Computed values

At the r2SCAN level, Ge substituting for P (site 1 of 2) in Al2PAs [R3] (1 in 8) shows an energy of substitution of 1.94 eV. At the r2SCAN level, a (111) film of Cr2Pt6B (about 14 Å thick (on the ordered crystal's own axes), with V for the outermost Cr) shows a WF of 5.50 eV. At the HSE06 level, AlTa3 [Cmcm] (remark: doubtful: it includes the strain energy of another functional's geometry) shows a formation enthalpy of -0.23 eV/atom. Experimentally, AlTa3 (phase not stated) has a formation enthalpy of -37.2 kJ/mol (298 K, Knudsen effusion mass spectrometry). According to r2SCAN+D3(BJ), a Bi dopant on a Te site in Cs2I4Te [I4/mmm] (1 in 4) (remark: doubtful: it includes the strain energy of another functional's geometry) has an energy of substitution of -0.45 eV. At the PBEsol level, S3SnTeW [Imm2] shows a density of electronic states g(E) within roughly 0.4 eV on either side of the Fermi level of 0.382 states/eV per atom. According to AM05, Zn3Se2Te [C222] has a calculated widest band gap in the vicinity of the Fermi level of 1.042 eV and a calculated energy gap between occupied and unoccupied states of 1.042 eV. According to optB86b-vdW, a N dopant on an O site (site 8 of 8) in NbO10Ta3 [Cm] (10% N) (remark: doubtful) has a calculated widest band gap in the vicinity of the Fermi level of 0.948 eV. At the HSE06 level, Mn substituting for Mo in Mo3S4 [R-3] (1 in 12) (remark: doubtful: it includes the strain energy of another functional's geometry) shows an energy of substitution of 2.03 eV. According to PBEsol, ZrV2B2 [I4/mmm] has a formation enthalpy of -0.67 eV/atom. At the LDA level, a N dopant on an O site (site 3 of 6) in BaO8V3 [P21/m] (1 in 32) (remark: doubtful: it includes the strain energy of another functional's geometry) shows an energy of substitution of 2.89 eV. At the BEEF-vdW level, the (1 0 1) B2FeMn2 surface [P4/mbm] (5.1 Å film) (remark: doubtful: it includes the strain energy of another functional's geometry) shows a specific surface energy of 3.13 J m-2. According to optPBE-vdW, a neutral As-on-Ga antisite (site 2 of 4) in Ga8PAs7 [Fmm2] (32-atom cell, from the pure elements) (remark: doubtful: it includes the strain energy of another functional's geometry) has an energy of formation of 2.25 eV. According to PBEsol, VCrRuGa [F-43m] (remark: doubtful; without LO-TO splitting) has an ω_max(Γ) of 265 cm⁻¹. At the PBEsol+DMFT level, MnRh5Se8 [I-4m2] shows a largest long-lived d-shell local moment in the paramagnetic state of 3.765 Bohr magnetons and an instantaneous d-shell moment (maximum over sites) of 3.909 Bohr magnetons. According to PBEsol, the (11-20) In6Pd2Rh surface [P-3m1] (8.9 Å film) has a calculated band gap E_g of 0.00 eV. According to PET-OMat-S (machine-learned potential), CoFe2Ni5 [Cmmm] has a formation enthalpy of -0.08 eV/atom. At the rVV10 level, a neutral Zr vacancy (site 2 of 2) in Hf3Zr2S9Se [P3m1] (45-atom cell, from the pure elements) shows an energy of formation of 7.04 eV. At the PBEsol level, a thin (001)-oriented layer of MoNb2Ti4 (about 12 Å thick ({11-20} on the underlying hexagonal axes)) shows a calculated band gap E_g of 0.00 eV. According to WC, a F dopant on an O site (site 1 of 3) in MnO3Zn2 [Cc] (1 in 18) (remark: doubtful: it includes the strain energy of another functional's geometry) has an energy of substitution of 0.20 eV. According to PBEsol, the (1 0 0) AuTa5 surface [Cmmm] (3.4 Å film) has a calculated band gap E_g of 0.00 eV. At the HSE06 level, S substituting for C (site 2 of 5) in 15R-SiC [R3m] (1 in 35) (remark: doubtful: it includes the strain energy of another functional's geometry) shows an energy of substitution of 4.36 eV. At the HISS level, the (1 1 0) Al4CoCuRu2 surface [P4mm] (6.3 Å film) (remark: doubtful: it includes the strain energy of another functional's geometry) shows a specific surface energy of 2.05 J m-2. At the HSEsol level, the (1 1 0) NbPd3Zr4 surface [P4/mmm] (12.0 Å film) (remark: doubtful: it includes the strain energy of another functional's geometry) shows a specific surface energy of 1.81 J m-2. According to HSE03, RuAg2Zn5 [C2/m] (remark: doubtful) has a density of electronic states g(E) within roughly 0.4 eV on either side of the Fermi level of 0.295 states/eV per atom. At the PBEsol level, the (1 0 0) AlAsGaN surface [Pmn21] (8.7 Å film) shows an electron affinity of 4.03 eV. At the PBEsol level, the (0 0 1) Al5PRu6 surface [Immm] (6.3 Å film) shows a calculated band gap E_g of 0.00 eV. According to r2SCAN, a neutral In vacancy (site 1 of 2) in Al4As7GaIn2 [R3m] (42-atom cell, from the pure elements) (remark: doubtful) has an energy of formation of 3.34 eV. According to r2SCAN+SOC, a Zn dopant on a Ga site in GaIrSc [Pnma] (1 in 8) (remark: doubtful: it includes the strain energy of another functional's geometry) has an energy of substitution of 0.72 eV. According to PBEsol, a Cd dopant on a Sn site in O4SnSr2 [Cmce] (1 in 4) has a calculated widest band gap in the vicinity of the Fermi level of 2.438 eV and a calculated energy gap between occupied and unoccupied states of 0.000 eV. Experiment gives undoped O4SnSr2 (Cmce) an optical gap of 4.6 eV (roughly, at an unstated temperature, by optical absorption). At the r2SCAN level, the (10-10) CoW surface [R-3m] (4.6 Å film) shows a specific surface energy of 2.75 J m-2. According to AM05, a neutral Ag vacancy in AgCaF4 [C2/c] (24-atom cell, from the pure elements) (remark: doubtful: it includes the strain energy of another functional's geometry) has an energy of formation of 1.79 eV. At the r2SCAN+rVV10 level, the (101) surface of Sr3Co2O4Cl2 [I4/mmm] (7.6 Å film) (remark: doubtful: it includes the strain energy of another functional's geometry) shows a specific surface energy of 0.98 J m-2.